Computed values

SCAN gives Ni2CuSn in Fm-3m a density of states within about 0.2 eV of the Fermi level of 0.544 states/eV per atom and a mean Fermi velocity of 6.290 10⁵ m/s.
GGA-PBE predicts that BC8 germanium (remark: doubtful: it includes the strain energy of another functional's geometry) has an energy relative to the Cmcm structure of 52.78 meV/atom.
HSE gives SrPbZrTiO6 in Pmm2 (+3% uniaxial strain along [001]) a theoretical band gap of 3.72 eV.
GGA-PBE gives BaSrF4 in P4/mmm a volume of 18.6 Å³ per atom.
GGA-PBE gives La5Co2Al2Sn in Cmcm a largest spin moment on one atom of 0.000 μB.
r2SCAN+D3(BJ)+SOC predicts that rock-salt silver bromide (relaxed from P21/m) has a theoretical band gap of 1.21 eV. In the lab, it shows a band gap of 2.5 eV (powder, UV-vis diffuse reflectance).
GFN1-xTB (tight binding) gives SnGe in P63mc a volume of 28.3 Å³ per atom.
GGA-PBE predicts that AuFeOS in Cmme (using the AuFeOSe cell parameters) has a magnetic moment of 0.00 μB per atom.